Simulation summary

2H-SnS2 (under uniaxial strain of -2% in the [1-100] direction) was studied in rev-vdW-DF2, where its energy relative to the unstrained cell equals 3.358 meV/atom and its uniaxial stress, positive in tension equals -2.277 GPa.
β1-Cu3Al (Fm-3m) was studied in r²SCAN, where its density of states within about 0.2 eV of the Fermi level equals 0.255 states/eV per atom and its mean Fermi velocity equals 12.23 10⁵ m/s.
monoclinic IrAgCu2 (P2/m) was studied in GGA-PBEsol (remark: without LO-TO splitting), where its highest zone-center phonon frequency equals 248 cm⁻¹.
Within PBEsol+SOC, LaEuPo2 (P4/mmm) (+2.25% shear strain between [001] and [100]) is found to have a net magnetic moment of 1.75 μB per atom.
rhombohedral BaRh2Sn (R-3m) was studied in HSE (remark: without LO-TO splitting), where its highest zone-center phonon frequency equals 206 cm⁻¹.
monoclinic Cs2Al2N2S (C2/m) was studied in GGA-PBEsol, where its shear modulus (Hill average) equals 22.27 GPa, its Young's modulus (Hill average) equals 56.93 GPa, its Poisson's ratio (Hill average) equals 0.278, its longitudinal speed of sound in a polycrystal equals 4.038 km/s and its transverse speed of sound in a polycrystal equals 2.239 km/s.
Within PET-OMAD-S (machine-learned potential), orthorhombic ScNbMoGa (Cmm2) is found to have a highest zone-centre vibration of the computed cell of 257.4 cm⁻¹.
Within rev-vdW-DF2, rhombohedral MnFe2Co (R-3m) is found to have a density of states within about 0.2 eV of the Fermi level of 1.444 states/eV per atom, a mean Fermi velocity of 2.146 10⁵ m/s, a spin polarisation near the Fermi level of -3.05 % and a largest spin moment on one atom of 2.556 μB.
Within mBJ, tetragonal CuAl2AsSe2 (I-4m2) is found to have a mean electron effective mass of 0.27 electron masses.
Within r2SCANh, orthorhombic MgZnTe2 (Pmc21) is found to have a computed band gap of 2.69 eV.
rhombohedral Y2Pt3Cu (R-3m) was studied in MACE-MPA-0 (machine-learned potential), where its elastic constant C44 equals 38.58 GPa, its Poisson's ratio (Hill average) equals 0.331, its longitudinal speed of sound in a polycrystal equals 4.096 km/s, its transverse speed of sound in a polycrystal equals 2.059 km/s and its elastic Debye temperature equals 260.5 K.
Within HSE, rhombohedral Ca2Rh3P (R-3m) is found to have an elastic constant C33 of 225.7 GPa, an elastic constant C44 of 35.64 GPa, a Poisson's ratio (Hill average) of 0.320, a longitudinal speed of sound in a polycrystal of 5.436 km/s, a transverse speed of sound in a polycrystal of 2.798 km/s and an elastic Debye temperature of 365.5 K.
trigonal Mg3ZnO4 (P3m1) (under uniaxial strain of +2% in the [0001] direction) was studied in PET-MAD-S 1.6 (machine-learned potential), where its energy relative to the unstrained cell equals 2.633 meV/atom and its uniaxial stress, positive in tension equals 3.564 GPa.
Within r²SCAN, tetragonal LaAg2Al2 (I4/mmm) (pressurized to 3 GPa) is found to have a lowest optical phonon at the zone centre (negative if imaginary) of 67.79 cm⁻¹.
tetragonal Y2ScInN4 (P4/mmm) (-1.5% equibiaxial strain in (001)) was studied in PET-MAD-S 1.6 (machine-learned potential), where its energy relative to the unstrained cell equals 7.411 meV/atom and its mean in-plane stress, positive in tension equals -6.111 GPa.
Within vdW-DF-C09, orthorhombic GeS (Cmcm) is found to have a volume of 23.4 Å³ per atom. When GeS (Pnma) is measured, the volume is 20.48 Å³/atom (diffraction).
Within r2SCAN+D3(BJ)-ATM, rhombohedral ScAlO3 (R-3c) is found to have a lowest optical phonon at the zone centre (negative if imaginary) of -200.7 cm⁻¹, a mean electronic relative permittivity of 4.225, a long-wavelength refractive index (mean over directions) of 2.055 and a birefringence (extraordinary less ordinary index) of -0.092.
trigonal Co3NiCu8 (P-3m1) was studied in GGA-PBEsol, where its bulk modulus equals 189 GPa.
Within r²SCAN, tetragonal ScPt2Ga (I4/mmm) is found to have a resistivity at 300 K of 38.8 μΩ cm.
Within GGA-PBEsol, Hg3Zn5S5Se3 (P3m1) (+1.2% biaxial strain in the (0001) plane) (remark: without LO-TO splitting) is found to have a highest zone-center phonon frequency of 320 cm⁻¹.
rhombohedral NiAuAg2 (R3m) was studied in r²SCAN, where its volume equals 15.8 Å³ per atom.
CaNbOsGa (F-43m) was studied in GGA-PBEsol, where its shear modulus (Hill average) equals 53.65 GPa, its Young's modulus (Hill average) equals 144.3 GPa, its elastic constant C11 equals 216.6 GPa, its elastic constant C12 equals 124.3 GPa and its elastic constant C44 equals 59.35 GPa.
orthorhombic CsRb3TeHI (Imm2) was studied in DD-PBE0, where its computed band gap equals 3.89 eV.
ScCu4Au (F-43m) (on the lattice of ScNi4Au) was studied in r²SCAN, where its lowest optical phonon at the zone centre (negative if imaginary) equals 107.9 cm⁻¹.